compound & space group & functional & volume [Å³/atom] & measured \\
\hline
thallium(I) chloride & Cmcm, no. 63 & r2SCAN+rVV10 & 29 & TlCl (Pm-3m): volume = 29.68 Å³/atom (diffraction) \\
SrAg2SnS4 & I222 & DFT (r2SCAN) & 24 & - \\
Mg2FeF6 & P4_2/mnm, no. 136 & r2SCAN+U & 11 & - \\
Ba2ScGaO5 & Imma, no. 74 & DFT (r2SCAN) & 15 & - \\
Rb5NpO5 & C2/m & r2SCAN+rVV10 & 27 & - \\
La3NbO7 & Cmcm, no. 63 & DFT (r2SCAN) & 15 & volume = 15.01 Å³/atom (diffraction) \\
samarium trihydride & P-3c1, no. 165 & DFT (r2SCAN) & 10 & - \\
Lu3TaO7 & C222_1, no. 20 & DFT (r2SCAN) & 13 & - \\
Sr3MnTi2O9 & P-3m1, no. 164 & r2SCAN+U & 12 & - \\
layered lithium chromium oxide & R-3m, no. 166 & r2SCAN+U & 9 & volume = 8.76 Å³/atom (diffraction) \\
Gd2Ti4O11 & C2/c, no. 15 & DFT (r2SCAN) & 12 & - \\
SrCaAs2 & P-62m & r2SCAN+rVV10 & 28 & - \\
CdZn2O3 & Cc, no. 9 & DFT (r2SCAN) & 13 & - \\
CsLi2BS3 & Pnma, no. 62 & DFT (r2SCAN) & 23 & volume = 23.10 Å³/atom (diffraction) \\
KCd(CO3)F & P-6c2 & DFT (r2SCAN) & 14 & volume = 14.43 Å³/atom (293 K, diffraction) \\
Sr2CoO4 & I4/mmm & DFT (r2SCAN) & 13 & - \\
purpurite (manganese(III) phosphate) & - & r2SCAN+U & 12 & - \\
manganese(II) hexafluoroarsenate & I-42d, no. 122 & r2SCAN+U & 14 & - \\
Ag6Te2Se & C2/m, no. 12 & DFT (r2SCAN) & 24 & - \\
ordered Na0.25Li0.75NH2 & I-4, no. 82 & DFT (r2SCAN) & 9 & - \\
L12 NbRu3 & Pm-3m & DFT (r2SCAN) & 15 & - \\
Ba3IrO6 & P4/mnc, no. 128 & DFT (r2SCAN) & 17 & - \\
BaCu2GeSeS3 & P1, no. 1 & DFT (r2SCAN) & 24 & - \\
MgV5O10 & P1 & r2SCAN+U & 11 & - \\
In2TeSe4 & I4/m, no. 87 & r2SCAN+rVV10 & 28 & - \\
Cs2LiInCl6 & R-3m, no. 166 & r2SCAN+rVV10 & 27 & volume = 28.02 Å³/atom (diffraction) \\
Ba4LaRu3O12 & C2/m, no. 12 & DFT (r2SCAN) & 15 & - \\
Ti8AlC4 & I4/m, no. 87 & DFT (r2SCAN) & 13 & - \\
Cu3MgFe2O8 & R-3m & r2SCAN+U & 10 & - \\
Pt2GaCrO8 & Cmmm, no. 65 & DFT (r2SCAN) & 10 & - \\
SrHgO2 & R-3m, no. 166 & DFT (r2SCAN) & 20 & SrHgO2 (P3221): volume = 20.14 Å³/atom (diffraction) \\
RbNaO & P4/nmm & DFT (r2SCAN) & 18 & - \\